BaPbO2 (space group Pmc21) by HSE06+D3 -> average volume per atom 19.6 Å³ per atom
Ti5Nb (space group P2/m, no. 10) by GGA-PBEsol (remark: doubtful: it relaxed to a cell whose proportions differ from the given one's by over 8%) -> average volume per atom 16.8 Å³ per atom
Cu3Au-type MgPt3 by LDA -> average volume per atom 14.7 Å³ per atom; vs measured: MgPt3 (P4/mmm): volume = 14.00 Å³/atom (diffraction)
YCuSTe (space group P21/c, no. 14) by HSE06 -> average volume per atom 21.6 Å³ per atom
Ge (space group P43212) by r²SCAN -> average volume per atom 20.9 Å³ per atom; vs measured: volume = 20.45 Å³/atom (diffraction)
Mn4Co8Zn3In (space group Pm-3m, no. 221) by GGA-PBEsol -> average volume per atom 11.4 Å³ per atom
SiP (space group R-3m, no. 166) by PET-MAD-S 1.6+D3(BJ) (machine-learned potential) -> average volume per atom 20.2 Å³ per atom; vs measured: SiP (Cmc21): volume = 20.64 Å³/atom (293 K, diffraction)
NdBiSbO4I (space group I4/mmm) by SevenNet-0 (machine-learned potential) -> average volume per atom 19.0 Å³ per atom
BaPdCuGa2 (space group P4/nmm, no. 129) by r²SCAN+SOC -> average volume per atom 21.2 Å³ per atom
ScIBr (space group P21/m, no. 11) by r²SCAN+D3(BJ)-ATM -> average volume per atom 30.2 Å³ per atom
Sr5Ca (space group P-62m, no. 189) by PET-OMAD-S (machine-learned potential) -> average volume per atom 50.0 Å³ per atom
Cu2ZnGa2Se5 (space group Cm, no. 8) by r²SCAN -> average volume per atom 22.0 Å³ per atom
FeCo2NiPd (space group P-1, no. 2) by GGA-PBEsol -> average volume per atom 11.5 Å³ per atom
AsP5Te6 (space group Cm) by rVV10 -> average volume per atom 26.1 Å³ per atom
Mn3B2 (space group P4/mbm, no. 127) by PET-OMat-S (machine-learned potential) -> average volume per atom 8.9 Å³ per atom
Ta3MoW4B4 (space group Amm2) by GGA-PBEsol -> average volume per atom 12.6 Å³ per atom
TaWC2 (space group P-6m2, no. 187) by GGA-PBEsol -> average volume per atom 10.8 Å³ per atom
Sr2CuAu3Sn4 (space group P1) by SevenNet-0 (machine-learned potential) -> average volume per atom 25.4 Å³ per atom
Ba2ZnO3 (space group C2/c, no. 15) by GGA-PBEsol -> average volume per atom 17.0 Å³ per atom; vs measured: volume = 17.36 Å³/atom (diffraction)
MgAg2SiTe3S (space group Cm, no. 8) by PET-MAD-S 1.6+D3(BJ) (machine-learned potential) -> average volume per atom 27.9 Å³ per atom
Zn2Hg2SeTe2S (space group P1, no. 1) by SevenNet-l3i5+D3(BJ) (machine-learned potential) -> average volume per atom 27.5 Å³ per atom
NaLiPb2S3 (space group Cm, no. 8) by LDA -> average volume per atom 24.5 Å³ per atom
Mo6PtGa (space group Pm-3, no. 200) by SevenNet-0 (machine-learned potential) -> average volume per atom 15.6 Å³ per atom
Mg2CrFeAl2O8 (space group Imm2, no. 44) by rigid-ion Morse (force field) (remark: not the ground state) -> average volume per atom 9.7 Å³ per atom
In2Al3GaTe5Se (space group Cm, no. 8) by rev-vdW-DF2 -> average volume per atom 31.8 Å³ per atom
Zr6RuTeSe (space group P-6) by GGA-PBEsol -> average volume per atom 20.1 Å³ per atom
HfTiSi (space group P4/nmm, no. 129) by PET-OMat-S (machine-learned potential) -> average volume per atom 17.3 Å³ per atom
Ru2CoCu (space group P-6m2) by GGA-PBEsol -> average volume per atom 12.3 Å³ per atom
Al3GaSb4O16 (space group C2, no. 5) by r²SCAN -> average volume per atom 10.2 Å³ per atom
Hg3ZnSe4 (space group I-42m, no. 121) by GGA-PBEsol -> average volume per atom 27.2 Å³ per atom
hcp In (space group P63/mmc) by GGA-PBEsol -> average volume per atom 25.7 Å³ per atom; vs measured: In (I4/mmm): volume = 26.14 Å³/atom (diffraction)
L12 FeNi3 by MACE-MPA-0 (machine-learned potential) -> average volume per atom 11.2 Å³ per atom; vs measured: volume = 11.14 Å³/atom (diffraction)